Simulation summary

[r2SCAN+rVV10] rubidium tin chloride (Rb3SnCl6) in P21/c: electric field gradient (EFG) Vzz at tin nuclei = 1.36 ×10²¹ V/m², η of the EFG at Sn = 0.66
[DFT-r2SCAN] niobium cobalt silicide (Nb3Co6Si2) in Im-3m: electric field gradient (EFG) Vzz at niobium nuclei = -1.89 ×10²¹ V/m², η of the EFG at Nb = 0.00, magnitude of CQ(Nb) = 14.6 MHz, position of the highest-frequency peak in the niobium NQR spectrum = 2.43 MHz, electric field gradient (EFG) Vzz at cobalt nuclei = 1.42 ×10²¹ V/m², η of the EFG at Co = 0.55
[r2SCAN+rVV10] C16H10BrNO4 in P-1: electric field gradient (EFG) Vzz at nitrogen nuclei = -2.09 ×10²¹ V/m², η of the EFG at N = 0.16, magnitude of CQ(N) = 1.03 MHz, position of the highest-frequency peak in the nitrogen NQR spectrum = 0.816 MHz, electric field gradient (EFG) Vzz at bromine nuclei = 77.1 ×10²¹ V/m², η of the EFG at Br = 0.11
[r2SCAN+rVV10] Cs2NbI4Cl2 in I4/mmm: electric field gradient (EFG) Vzz at cesium nuclei = -1.91 ×10²¹ V/m², η of the EFG at Cs = 0.00, magnitude of CQ(Cs) = 0.158 MHz, position of the highest-frequency peak in the cesium NQR spectrum = 0.034 MHz, electric field gradient (EFG) Vzz at niobium nuclei = 2.68 ×10²¹ V/m², η of the EFG at Nb = 0.00
[DFT-r2SCAN] Fe-Au-Al compound Fe2AuAl in P4mm: electric field gradient (EFG) Vzz at aluminum nuclei = -0.64 ×10²¹ V/m², η of the EFG at Al = 0.00, magnitude of CQ(Al) = 2.25 MHz, position of the highest-frequency peak in the aluminum NQR spectrum = 0.676 MHz
[DFT-r2SCAN] Sr-Ir-Pt-Zn compound Sr2IrPtZn6 in Fm-3m: electric field gradient (EFG) Vzz at strontium nuclei = 0.00 ×10²¹ V/m², electric field gradient (EFG) Vzz at iridium nuclei = 0.00 ×10²¹ V/m², electric field gradient (EFG) Vzz at platinum nuclei = 0.00 ×10²¹ V/m², electric field gradient (EFG) Vzz at zinc nuclei = -14.9 ×10²¹ V/m², η of the EFG at Zn = 0.00, magnitude of CQ(Zn) = 43.8 MHz
[r2SCAN+U] manganese titanate in Pnma: electric field gradient (EFG) Vzz at manganese nuclei = -3.40 ×10²¹ V/m², η of the EFG at Mn = 0.31, magnitude of CQ(Mn) = 27.1 MHz, position of the highest-frequency peak in the manganese NQR spectrum = 7.98 MHz, electric field gradient (EFG) Vzz at titanium nuclei = 1.42 ×10²¹ V/m², η of the EFG at Ti = 0.05
[DFT-r2SCAN] strontium sulfate in P21/c: electric field gradient (EFG) Vzz at strontium nuclei = 3.62 ×10²¹ V/m², η of the EFG at Sr = 0.59, magnitude of CQ(Sr) = 26.7 MHz, position of the highest-frequency peak in the strontium NQR spectrum = 4.32 MHz, electric field gradient (EFG) Vzz at sulfur nuclei = 0.54 ×10²¹ V/m², η of the EFG at S = 0.79; vs experiment: SrSO4 (Pnma): field gradient asymmetry 0.7 (for Sr, by solid-state NMR, on a powder), quadrupole coupling 28.3 MHz (for Sr, for ⁸⁷Sr, by solid-state NMR, on a powder), field gradient asymmetry 0.84 (for S, give or take 0.1, by solid-state NMR)
[DFT-r2SCAN] magnesium ruthenium oxide (MgRuO4) in P21/c: electric field gradient (EFG) Vzz at magnesium nuclei = 0.96 ×10²¹ V/m², η of the EFG at Mg = 0.85, magnitude of CQ(Mg) = 4.60 MHz, position of the highest-frequency peak in the magnesium NQR spectrum = 1.25 MHz, electric field gradient (EFG) Vzz at ruthenium nuclei = 13.2 ×10²¹ V/m², η of the EFG at Ru = 0.83
[DFT-r2SCAN] yttrium gold oxide (YAuO3) in Pbcm: electric field gradient (EFG) Vzz at yttrium nuclei = 6.54 ×10²¹ V/m², η of the EFG at Y = 0.69
[DFT-r2SCAN] calcium yttrium platinum germanide (Ca2YPt4Ge3) in P-4m2: electric field gradient (EFG) Vzz at calcium nuclei = 1.09 ×10²¹ V/m², η of the EFG at Ca = 0.41, magnitude of CQ(Ca) = 1.08 MHz, position of the highest-frequency peak in the calcium NQR spectrum = 0.227 MHz, electric field gradient (EFG) Vzz at yttrium nuclei = 5.46 ×10²¹ V/m², η of the EFG at Y = 0.00
[DFT-r2SCAN] La2Hf2O5S2 in I4/mmm: electric field gradient (EFG) Vzz at lanthanum nuclei = 2.72 ×10²¹ V/m², η of the EFG at La = 0.00, magnitude of CQ(La) = 13.5 MHz, position of the highest-frequency peak in the lanthanum NQR spectrum = 2.90 MHz, electric field gradient (EFG) Vzz at hafnium nuclei = 11.4 ×10²¹ V/m², η of the EFG at Hf = 0.00